Computed values

We ran DFT-r2SCAN on OsPSb (space group Pmn21) and found that its computed lowest direct bandgap is 1.126 eV.
We ran HISS on Si6CSn2Ge3 (space group #5) and found that its computed band gap Eg is 0.8 eV.
When NiPt5Fe2 (space group #139) is calculated with r²SCAN+rVV10, the magnetization M is 1.2 μ_B/atom.
We ran r²SCAN+D4 on Ga4CN2O (space group #121) (remark: without LO-TO splitting) and found that its ω_max(Γ) is 789 cm⁻¹.
We ran DFT-r2SCAN on Sc5InN6 (space group #47) and found that its mh* (harmonic average over directions) is 0.423 m0.
When La3Sn (space group #221) is calculated with DFT (LDA), the E_f is -0.5 eV per atom.
We ran AM05+U on wurtz-stannite MnCu2SiS4 and found that its magnetization M is 0.6 μ_B/atom.
When AcSBr (space group P4/nmm) (+2.4% uniaxial strain along [001]) is calculated with DFT-r2SCAN (remark: without LO-TO splitting), the ω_max(Γ) is 251 cm⁻¹.
When ordered Cd0.25Zn0.75O (space group #115) is calculated with optB86b-vdW, the E_f is -1.5 eV per atom.
We ran PET-MAD-S 1.6 (machine-learned potential) on rhombohedral barium bismuthate (remark: doubtful: the cell's symmetry or starting geometry may have kept it from a lower structure; without LO-TO splitting) and found that its ω_max(Γ) is 528 cm⁻¹. As measured, BaBiO3 (monoclinic distorted perovskite, C2/m) has a highest zone-centre phonon of 570 cm⁻¹ (Raman scattering).
When Hf3SnO8 (space group #215) is calculated with MS2, the computed lowest direct bandgap is 4.439 eV.
When Ca2NI (space group P63/mmc) is calculated with DFT-HSE06, the computed lowest direct bandgap is 3.463 eV.